Task: estimate the WC result for Pd5Ti3 (P4/mmm, tetragonal).
Answer: density of states within about 0.2 eV of the Fermi energy 0.692 states/eV per atom

Q: What does r2SCAN give for post-perovskite Fe2O3 ((010)-plane biaxial strain: -1.2%)?
A: The maximum first-shell bond length around oxygen is 2.014 angstrom and the relative change in the (010) interplanar spacing is 0.666 %.

Task: estimate the PBEsol result for LiSeAsS (Cm, monoclinic) ((100)-plane biaxial strain: +0.5%).
Answer: threshold energy for strong absorption (10 per micrometer) 0.601 eV, power reflection coefficient at 589 nm 50.79 %, real refractive index (589 nm) 2.550, extinction coefficient κ (λ = 589 nm) 2.850, real refractive index (193 nm) 2.067 and extinction coefficient κ (λ = 193 nm) 1.776

Q: What does HSE06 give for FeSr2O4 (I4/mmm, tetragonal) (parallel spins)?
A: The total magnetic moment per atom is 0.6 μB per atom.

Task: estimate the PBEsol result for Mn2CoAl3 (P4/mmm) (-3% biaxial strain in the (001) plane).
Answer: density of states within about 0.2 eV of the Fermi energy 0.442 states/eV per atom, electron spin polarization in an energy window around E_F -20.28 %, maximum atom-resolved spin moment 2.282 Bohr magnetons, E_MCA (positive: easy axis, negative: easy plane) 0.108 meV atom⁻¹, MCA energy density (+ easy axis, − easy plane) 1.443 MJ/m³ and local orbital moment on the most magnetic species 0.024 Bohr magnetons

Q: What does r2SCAN give for Al2Zr5C3 (R-3m, rhombohedral)?
A: The D_calc is 5.474 g/cm^3, the mean NN distance is 2.442 angstrom, the cell length a is 3.329 angstrom, the unit-cell parameter c is 51.78 angstrom and the avg. NN distance at the Al site (12 neighbors) is 3.195 angstrom.

Task: estimate the r2SCAN result for PbInPt (P4/nmm, tetragonal) (constrained to the PtAlIn lattice).
Answer: mean NN distance 2.650 angstrom and avg. NN distance at the Pb site (4 neighbors) 2.718 angstrom

Q: What does PBEsol give for Ru8Cu (I4/mmm)?
A: The density of states within about 0.2 eV of the Fermi energy is 0.882 states/eV per atom, the shear modulus (VRH average) is 179.7 GPa, the Hill Young's modulus E_H is 451.8 GPa, the elastic stiffness constant C11 is 557.7 GPa, the elastic stiffness constant C12 is 153.2 GPa and the elastic stiffness constant C13 is 218.7 GPa.

Q: What does PBEsol give for FeCo5Pd (R3m) (-1.6% uniaxial strain along [11-20])?
A: The cell length a is 2.532 angstrom, the unit-cell parameter c is 42.84 angstrom, the D_calc is 9.682 g/cm^3, the mean NN distance is 2.442 angstrom, the shortest center-to-vertex distance in the Co coordination polyhedron is 2.420 angstrom and the maximum first-shell bond length around cobalt is 2.639 angstrom.

Q: What does SCAN+rVV10 give for Pt2MnHf (P4/mmm, tetragonal)?
A: The total magnetic moment per atom is 0.7 μB per atom.

Q: What does r2SCAN give for Sc5SeTe4 (R-3m, rhombohedral)?
A: The D_calc is 5.529 g/cm^3, the mean NN distance is 2.864 angstrom, the cell length a is 4.098 angstrom, the unit-cell parameter c is 50.44 angstrom and the avg. NN distance at the Te site (6 neighbors) is 2.954 angstrom.

Q: What does AM05 give for Mg4HgSe2Te3 (R3m, rhombohedral) (uniaxial strain ε = +0.8% along [11-20])?
A: The conduction-band effective mass is 0.13 m_0.

Q: What does PBEsol give for CuCsBr3 (I4/mmm, tetragonal) (uniaxial strain ε = +1.6% along [001])?
A: The atomic volume is 30 A^3/atom.
Experiment gives unstrained CuCsBr3 (C2221) a volume of 30.98 Å³/atom (diffraction).

Q: What does optB88-vdW+SOC give for AlNiCeSi3 (Cmcm, orthorhombic)?
A: The theoretical electronic band gap is 0.0 eV.

Q: What does PBEsol give for RuCoCaGe2 (C2, monoclinic)?
A: The theoretical electronic band gap is 0.0 eV.

Q: What does PET-OMat-S (machine-learned potential) give for BiSnIn (I4mm, tetragonal)?
A: The atomic volume is 30 A^3/atom.

Task: estimate the MACE-MPA-0 (machine-learned potential) result for PtNi6Cu (P4/mmm).
Answer: ΔH_f 0.0 eV atom⁻¹

Q: What does HSE12s give for Ru2BC3 (Fmm2, orthorhombic)?
A: The theoretical electronic band gap is 0.0 eV.

Q: What does PBEsol give for CaSr3O4 (Pm-3m, cubic)?
A: The Poisson's ratio ν_H in the Hill approximation is 0.234, the polycrystalline longitudinal elastic wave velocity v_l is 6.225 km/s, the aggregate shear-wave velocity V_S is 3.670 km/s and the elastic Debye temperature θ_D is 478.8 K.

Q: What does r2SCAN give for Hg3BiI3 (Pm) (-4.5% uniaxial strain along [010], other dimensions held)?
A: The power reflection coefficient at 589 nm is 29.16 %, the real refractive index (589 nm) is 3.110, the extinction coefficient κ (λ = 589 nm) is 0.818, the real refractive index (193 nm) is 1.721 and the extinction coefficient κ (λ = 193 nm) is 1.624.

Q: What does rMS-RPBEl give for Ru2Hf2C3 (C2/m) (+2.25% uniaxial strain along [001])?
A: The density of states within about 0.2 eV of the Fermi energy is 0.506 states/eV per atom.

Q: What does v2-sregTM give for YPd4Cu2Si (R-3m) (+1.5% biaxial strain in the (0001) plane)?
A: The density of states within about 0.2 eV of the Fermi energy is 0.481 states/eV per atom.

Task: estimate the r2SCAN result for AlIrMnNb (F-43m, cubic).
Answer: atomic volume 14 A^3/atom

Q: What does r2SCAN give for a freestanding sheet of BiOBr?
A: The mean 2D Young's modulus is 90.56 N/m.